DFT results

- ordered In0.5Al0.5P (P3m1, trigonal): PET-OMat-S (machine-learned potential) volume 23.5 Å³ per atom
- matlockite-type BaFI (P4/nmm, tetragonal), [100] axis strained uniaxially by +1.6%: HSE06@PBE calculated smallest direct gap 4.813 eV
- BiIn (P63mc, hexagonal): DFT (PBE) (remark: doubtful) density of states within about 0.2 eV of the Fermi level 0.046 states/eV per atom
- CdO3S (P21/m, monoclinic), using the PbSO3 cell parameters: DFT-LDA calculated band gap 1.67 eV
- AlO4Ta (P-421m, tetragonal): DFT (PBEsol) volume 10.6 Å³ per atom [measured: AlO4Ta (C2/m): volume 11.73 Å³/atom (diffraction)]
- ordered Hf0.5Zr0.5Br4 (P2, monoclinic), using the HfZrCl8 cell parameters: HSE06@PBE calculated smallest direct gap 3.812 eV
- MoReTe4, two-dimensional crystal: SevenNet-0 (machine-learned potential) (remark: doubtful: it relaxed to a cell whose proportions differ from the given one's by over 8%) formation energy -0.24 eV per atom
- Br2Cu (C2/m, monoclinic), +1.6% equibiaxial strain in (001): GFN1-xTB (tight binding) (remark: doubtful: it relaxed to a cell whose proportions differ from the given one's by over 8%) density of states within about 0.2 eV of the Fermi level 1.055 states/eV per atom, mean Fermi velocity 1.866 10⁵ m/s, energy relative to the unstrained cell 2.531 meV/atom, mean in-plane stress, positive in tension 1.135 GPa
- GaN, two-dimensional crystal: r2SCAN meta-GGA calculated smallest direct gap 2.932 eV
- Ge2Si4C (Cm), -1% biaxial strain in the (010) plane: DFT-LDA lattice constant a 12.01 Å, lattice constant b 3.652 Å, lattice constant c 10.80 Å, density 3.797 g/cm³, mean distance to the nearest neighbour 2.100 Å, shortest distance from Ge to its first shell of neighbours 1.970 Å
- CdCu2O4Sn (P-3m1, trigonal), -0.8% equibiaxial strain in (11-20): MACE-MPA-0 (machine-learned potential) volume 14.9 Å³ per atom
- ordered Hg0.5Mg0.5Se0.5Te0.5 (R3m, rhombohedral): HSE03 calculated smallest direct gap 0.511 eV
- InNbC2 (P3m1), P3m1 order with 25% unlike pairs: MACE-MPA-0 (machine-learned potential) formation energy 0.55 eV per atom
- GeSi5W3 (Cm, monoclinic): DFT (PBEsol) density of states within about 0.2 eV of the Fermi level 0.103 states/eV per atom
- WCrTe4 (P-6m2): r2SCAN meta-GGA net magnetic moment 0.36 μB per atom
- ordered Sn0.125Si0.375Ge0.5 (Amm2, orthorhombic), [010] axis strained uniaxially by +1.2%: MACE-MPA-0 (machine-learned potential) energy relative to the unstrained cell 0.907 meV/atom, uniaxial stress, positive in tension 1.022 GPa